compound & symmetry & case & theory & result & experimental value \\
\hline
CdMgHg$_2$STe$_3$ & Amm2, No. 38 & - & PBE & heat of formation -0.42 eV atom⁻¹ & - \\
K$_4$Mn$_2$O$_5$ & P2$_1$/c, No. 14 & - & PBE+U & max. atomic spin moment m$_s$ 3.980 μ_B & - \\
SrCaTiZrO$_6$ & F-43m, No. 216 & - & r2SCAN & average volume per atom 12.9 Å³/atom & - \\
LiNbO$_3$ & Pnma, No. 62 & - & SevenNet-l3i5 (machine-learned potential) & ΔE relative to Pm-3m -127.5 meV/atom & - \\
ReSSe & - & nanosheet & r2SCAN & electronic DOS in a window of about ±0.2 eV centered on the Fermi energy 1.021 states/eV per atom & - \\
Cd$_2$SSe & P6$_3$mc, No. 186 & on the lattice of Hg2SSe & PBE & lowest q = 0 optical phonon frequency ν$_{opt}$ (minus sign if imaginary) 29.83 cm^-1 & - \\
Bi$_2$RuFeO$_6$ & R3, No. 146 & -1.5% biaxial strain in the (0001) plane & PBEsol & ε$_⊥$ (normal to the (0001) plane) 2.973 % & - \\
La2CoHfO6 & P4/mmm & - & PBEsol & electronic DOS in a window of about ±0.2 eV centered on the Fermi energy 0.179 states/eV per atom; DOS spin polarization near E$_F$ -20.77 % & - \\
Pb$_5$S$_2$Se$_3$ & R-3m, No. 166 & - & r2SCAN & calculated E$_g$^dir 0.639 eV & - \\
Sc$_2$Ta$_2$GaAs & F222, No. 22 & - & PBE & average volume per atom 18.3 Å³/atom & - \\
ceria (CeO2) & Fm-3m & +0.5% biaxial strain in the (111) plane & PBE+D3 & average volume per atom 13.5 Å³/atom & unstrained CeO2 (Fm-3m): volume 13.19 Å³/atom (295 K, diffraction) \\
CsCdSb & P4/nmm & - & WC & heat of formation -0.41 eV atom⁻¹ & - \\